DFT results

compound	space group	system	theory	remark	highest-frequency Γ mode without LO–TO splitting [cm-1]	lab value
SnPb4Se3Te2	I4mm	-	PET-OMAD-S (machine-learned potential)	without LO-TO splitting	138	-
CTe2	Cmce	-	HSE06+D3(BJ)	without LO-TO splitting	1104	-
SnOsTaLi	F-43m	-	PET-OMAD-S (machine-learned potential)	without LO-TO splitting	385	-
BiTh	P63/mmc	-	optB86b-vdW	without LO-TO splitting	125	-
ordered Hg0.75Zn0.25Te	Amm2	-	LDA	without LO-TO splitting	169	-
GaSc3	Pm-3m	-	SevenNet-0 (machine-learned potential)	without LO-TO splitting	199	-
CdPb2Br6	P-31m	-	LDA	without LO-TO splitting	153	-
GeMgSe2	Cmc21	-	PET-OMat-S (machine-learned potential)	without LO-TO splitting	293	-
wurtzite ZnS	P63mc	ε_biax = +3% in the (11-20) plane	CHGNet 0.3.0 (machine-learned potential)	without LO-TO splitting	279	unstrained ZnS (F-43m): highest zone-centre phonon = 276.9 cm⁻¹ (inelastic neutron scattering at room temperature)
InRu4Nb3	R-3m	-	MACE-MPA-0 (machine-learned potential)	without LO-TO splitting	196	-
ordered ZnSiP1.5Sb0.5	C2	-	PET-OMat-S (machine-learned potential)	without LO-TO splitting	456	-
AgAlPbSe4	I-4	-	PET-OMAD-S (machine-learned potential)	without LO-TO splitting	355	-
In3Cu2Co	P-3m1	-	r2SCAN	without LO-TO splitting	173	-
As2STe2	P2/m	-	SevenNet-0+D3(BJ) (machine-learned potential)	without LO-TO splitting	234	-
Ag2Pd6B	Fm-3m	-	PBEsol	without LO-TO splitting	561	-
FeNaCs2Br6	Fm-3m	-	PET-OMat-S (machine-learned potential)	not the ground state; without LO-TO splitting	172	-
Mg6RhPt5	Cmmm	-	PET-MAD-S 1.6 (machine-learned potential)	without LO-TO splitting	352	-
GaZn2AuBa	I4mm	-	PBEsol	without LO-TO splitting	181	-
ordered Zr0.5Hf0.5PdSi2	Pm	-	PET-OMAD-S (machine-learned potential)	without LO-TO splitting	427	-
ordered Mg0.5Hg0.25Zn0.25Se0.25Te0.75	Pmm2	-	PBEsol	without LO-TO splitting	281	-
Ba2Pb2Sb2O	I4/mmm	-	N12	without LO-TO splitting	252	-
ordered Mg0.25Hg0.5Zn0.25Te	R3m	-	MACE-MPA-0 (machine-learned potential)	without LO-TO splitting	247	-
W3Ni	Fm-3m	-	EAM (force field)	without LO-TO splitting	208	-
Mg3Pt2Sn2	R-3m	-	PBEsol	without LO-TO splitting	311	-